formula & space group & lab value & method & shear modulus [GPa] & Young's modulus [GPa] \\
\hline
triclinic Bi4 O19 Ru6 & P1 & - & r2SCAN & 48 & 121 \\
Cd3Ta2O8 & C2/c & - & r2SCAN & 32 & 85 \\
tetragonal Ga1 Si1 Ta4 & P4/mcc & - & r2SCAN & 128 & 320 \\
orthorhombic Pb3 S4 Sr1 & Cmmm & - & r²SCAN+rVV10 & 32 & 81 \\
tetragonal As32 Be16 Cr1 Ge8 Sn7 & P-4 & - & r2SCAN & 50 & 122 \\
tetragonal Ba2 Co1 F6 & I4/mmm & - & r²SCAN+U & 30 & 79 \\
Sc8In7HfF48 & R-3 & - & r2SCAN & 21 & 40 \\
hexagonal Ba1 Bi1 Cu1 & P63/mmc & - & r²SCAN+rVV10 & 30 & 73 \\
BiGaO4 & Cmmm & - & r2SCAN & 83 & 215 \\
tetragonal In3 La2 Sn3 & P4mm & - & r2SCAN & 21 & 56 \\
V3O5 & P2/c & - & r²SCAN+U & 94 & 245 \\
orthorhombic samarium oxide & Immm & Sm2O3 (C2/m): shear modulus = 54.8 GPa (polycrystal, room-temperature moduli extrapolated linearly to zero porosity); Sm2O3 (phase not stated): Young's modulus = 183 GPa (293 K) & r²SCAN+rVV10 & 40 & 108 \\